DFT results

Calculations on ordered Cd0.4Hg0.6S0.6Se0.4 (space group R3m, No. 160) with r2SCAN meta-GGA yield an average volume per atom of 27.2 Å3/atom. With r2SCAN meta-GGA, we obtain for LuYIn2 (space group Fm-3m) an average volume per atom of 25.6 Å3/atom. Calculations on Si2N2O (space group Cmc21) (-1% biaxial strain in the (001) plane) with DFT (PBE) yield an average volume per atom of 11.9 Å3/atom. In experiments on unstrained Si2N2O (Cmc21), the volume is 11.70 Å³/atom (diffraction). With r2SCAN meta-GGA, we obtain for GeSc2Se2Te2 (space group I-4m2) an average volume per atom of 26.2 Å3/atom. With MACE-MPA-0 (machine-learned potential), we obtain for ordered Cs0.5K0.5PbI3 (space group P4/mmm, No. 123) an average volume per atom of 52.3 Å3/atom. Calculations on Ga2PN (space group P-4m2, No. 115) (chemically ordered, P-4m2) with DFT (PBEsol) yield an average volume per atom of 15.4 Å3/atom. Calculations on Mg4CdZnAs4 (space group Pm) (-1.5% biaxial strain in the (100) plane) with DFT (PBEsol) yield an average volume per atom of 20.2 Å3/atom. With DFT (PBEsol), we obtain for Sr3VMnO8 (space group R3m, No. 160) an average volume per atom of 13.7 Å3/atom. Calculations on AgIn5Se8 (space group F-43m) with r2SCAN meta-GGA yield an average volume per atom of 26.6 Å3/atom. Experiment gives AgIn5Se8 (P-42m) a volume of 27.86 Å³/atom (diffraction). With PET-OMat-S (machine-learned potential), we obtain for Ta2MoOs (space group Fm-3m, No. 225) an average volume per atom of 16.4 Å3/atom. With MACE-MPA-0 (machine-learned potential), we obtain for ZrPdGe2Si2 (space group C2, No. 5) an average volume per atom of 16.8 Å3/atom. With PBE+D3(BJ), we obtain for cubic lanthanum aluminium oxide (space group Pm-3m, No. 221) (under uniaxial strain of -1.5% in the [110] direction) an average volume per atom of 10.8 Å3/atom. Measurements on unstrained LaAlO3 (Pm-3m) find a volume of 11.08 Å³/atom (diffraction).